How well do first-principles methods describe FeH10C8O12 (P-1)?

Volume: calculated: r2SCAN+U+rVV10 9.01 Å³/atom | experiment: 9.52 Å³/atom (298 K, diffraction)